Calculations on TiSiTa2C4 (P2/m) with PET-MAD-S 1.6 (machine-learned potential) yield an average volume per atom of 10 Å³ per atom.

With PBEsol, we obtain for GaCd<sub>2</sub>NaSe<sub>3</sub>S (Cm, #8) an average volume per atom of 26 Å³ per atom.

With r²SCAN, we obtain for AlCd<sub>3</sub>B<sub>8</sub> (P6/mmm, #191) an average volume per atom of 10 Å³ per atom.

Calculations on Au3SF2 (Immm) with PBEsol yield an average volume per atom of 17 Å³ per atom.

Calculations on Sr<sub>3</sub>S<sub>2</sub>Se (P-3m1, #164) with LDA yield an average volume per atom of 27 Å³ per atom.

Experiment gives AlAgS2 (P3m1) a volume of 18.14 Å³/atom (diffraction). Calculations on AlAgS<sub>2</sub> (R-3m, #166) with HSE06 yield an average volume per atom of 20 Å³ per atom.

Calculations on MgBa<sub>3</sub>O (Pm-3m, #221) with SevenNet-0 (machine-learned potential) yield an average volume per atom of 36 Å³ per atom.

Calculations on ReO3-type ZrCaF<sub>6</sub> with PET-MAD-S 1.6 (machine-learned potential) yield an average volume per atom of 19 Å³ per atom.

In experiments on ZrSb2 (Pnnm), the volume is 24.13 Å³/atom (diffraction). With LAK, we obtain for ZrSb<sub>2</sub> (I4/mcm, #140) an average volume per atom of 26 Å³ per atom.

Calculations on In<sub>2</sub>ScYN<sub>4</sub> (P4mm, #99) (+2% equibiaxial strain in (001)) with PBEsol yield an average volume per atom of 13 Å³ per atom.

With MACE-MPA-0+D3(BJ) (machine-learned potential), we obtain for Ca3N2 (R-3c) an average volume per atom of 18 Å³ per atom.

Calculations on AuSn2In (I-4m2) with r²SCAN yield an average volume per atom of 24 Å³ per atom.

Calculations on ordered InP<sub>0.2</sub>Sb<sub>0.8</sub> (I-4, #82) with SevenNet-0 (machine-learned potential) yield an average volume per atom of 34 Å³ per atom.

With PBEsol, we obtain for BaAg2SiS2Te2 (C2) an average volume per atom of 26 Å³ per atom.

Calculations on AgAuTi<sub>4</sub> (Cmmm, #65) with PBEsol yield an average volume per atom of 17 Å³ per atom.

With r²SCAN, we obtain for W<sub>2</sub>ZrC (P6<sub>3</sub>/mmc, #194) an average volume per atom of 15 Å³ per atom.